Calculated properties

Task: estimate the WC result for In9ScLa2 (space group P-3m1, No. 164) (remark: doubtful: it includes the strain energy of another functional's geometry).
Answer: formation energy -0.45 eV atom⁻¹

Task: estimate the DFT (PBEsol) result for KLaNb2O6 (space group P4/mmm).
Answer: formation energy -2.88 eV atom⁻¹

Task: estimate the DFT (PBE) result for Ag5PS4Cl2 (space group Amm2) (+3% uniaxial strain along [001]).
Answer: calculated lowest direct band-gap energy E_dir 1.663 eV

Q: What does hybrid DFT (HSE06) give for InGaSeS (space group P3m1) (at 4 GPa)?
A: The calculated lowest direct band-gap energy E_dir is 1.680 eV.

Task: estimate the DFT-LDA result for Ti3CaSr2O9 (space group Cmmm, No. 65).
Answer: calculated lowest direct band-gap energy E_dir 2.151 eV

Q: What does PET-OMat-S (machine-learned potential) give for In2NAs (space group R3m) (remark: without LO-TO splitting)?
A: The highest Γ-point phonon frequency is 449 cm^-1.

Task: estimate the r2SCAN+D3(BJ) result for Hf2S2SeTe (space group P3m1, No. 156) (at the lattice parameters of Mo2S2SeTe).
Answer: electronic DOS in a window of about ±0.2 eV centered on the Fermi energy 0.576 states/eV per atom

Q: What does DFT (PBE) give for Ag2Na3Cl5 (space group C2/m, No. 12) (+1.5% axial strain in the [001] direction)?
A: The calculated lowest direct band-gap energy E_dir is 2.687 eV.

Q: What does hybrid DFT (HSE06) give for PtK2C2 (space group P-3m1, No. 164)?
A: The calculated band-gap energy is 1.61 eV.

Q: What does DFT (PBEsol) give for Heusler GaMnCo2 (space group Fm-3m, No. 225)?
A: The K_0 is 222 GPa.

Task: estimate the PET-MAD-S 1.6 (machine-learned potential) result for breithauptite (NiSb) (space group P63/mmc) (remark: without LO-TO splitting).
Answer: highest Γ-point phonon frequency 257 cm^-1

Q: What does PBE0@PBE give for HfZrO3S (space group Pmm2)?
A: The calculated lowest direct band-gap energy E_dir is 3.554 eV.

Q: What does DFT (PBE) give for Co (space group Fm-3m)?
A: The net magnetization is 1.66 μB per atom.
As measured, it has a saturation moment per atom of 1.7 μB (close-packed cubic).

Q: What does PBE+U give for TiO2 (space group P3121, No. 152)?
A: The volume is 20.3 Å^3/atom.
When TiO2 (P42/mnm) is measured, the volume is 10.39 Å³/atom (diffraction).

Task: estimate the PBEsol+D3 result for HgCdPCl (space group Pmm2, No. 25) ((010) biaxial strain, ε = +2.4%).
Answer: CBM effective mass 0.18 m0

Task: estimate the DFT (PBE) result for WSnO5 (space group Pmn21, No. 31) (remark: without LO-TO splitting).
Answer: highest Γ-point phonon frequency 948 cm^-1

Q: What does DFT (r2SCAN) give for AlIn2ScN4 (space group P-42m, No. 111)?
A: The Voigt–Reuss–Hill shear modulus is 62.39 GPa, the isotropic Young's modulus in the Voigt–Reuss–Hill (VRH) scheme is 165.3 GPa, the c11 is 214.2 GPa, the c12 is 132.8 GPa and the c13 is 133.4 GPa.

Q: What does HSE06@PBE give for In5BN6 (space group P31m, No. 157)?
A: The calculated band-gap energy is 1.17 eV.

Q: What does rev-vdW-DF2 give for CoFe3Te4 (space group P-4m2, No. 115) ((001) biaxial strain, ε = +3%)?
A: The a-axis length is 3.792 Å, the c is 12.26 Å, the ρ is 6.944 g cm⁻³, the ⟨d_NN⟩ is 2.532 Å, the shortest bond length from Te to its first coordination sphere is 2.476 Å and the first-shell Te bond distance (max.) is 2.589 Å.

Task: estimate the DFT (r2SCAN) result for BiSrO3 (space group P21/c, No. 14).
Answer: a-axis length 5.958 Å, unit-cell parameter b 6.140 Å, c 10.38 Å, ρ 7.355 g cm⁻³, ⟨d_NN⟩ 2.226 Å and β (conventional cell) 124.9 °
When BiSrO3 (P21/c) is measured, a = 5.948 Å (diffraction refinement in P21/n, on the paper's own axes).

Q: What does DFT (PBEsol) give for Cs2PbSnI6 (space group P4/m) (-1.2% biaxial strain in the (001) plane)?
A: The strain-induced change in total energy is 1.508 meV/atom and the mean in-plane normal stress in the tension-positive convention is -0.425 GPa.

Q: What does DFT (PBEsol) give for rock salt GeC (space group Fm-3m, No. 225)?
A: The electronic DOS in a window of about ±0.2 eV centered on the Fermi energy is 0.415 states/eV per atom, the avg. Fermi velocity v_F is 6.959 10⁵ m/s, the Voigt–Reuss–Hill shear modulus is 119.7 GPa, the isotropic Young's modulus in the Voigt–Reuss–Hill (VRH) scheme is 295.8 GPa, the c11 is 318.1 GPa and the c12 is 121.2 GPa.

Q: What does WC give for Pb2ZrTiO6 (space group P4mm) (+1.6% uniaxial strain along [100])?
A: The calculated lowest direct band-gap energy E_dir is 2.653 eV.

Task: estimate the DFT (PBEsol) result for orthorhombic perovskite TiBaO3 (remark: without LO-TO splitting).
Answer: highest Γ-point phonon frequency 515 cm^-1
Measurements on it find a highest zone-centre phonon of 532 cm⁻¹ (Raman scattering).